CrB-type niobium monoboride was studied in PBEsol, where its volume equals 11.2 Å³ per atom. As measured, NbB (Cmcm) has a volume of 11.39 Å³/atom (diffraction).

Within r2SCAN, the (114) surface of Ca3Bi4 [Cmcm] is found to have a work function Φ of 3.77 eV.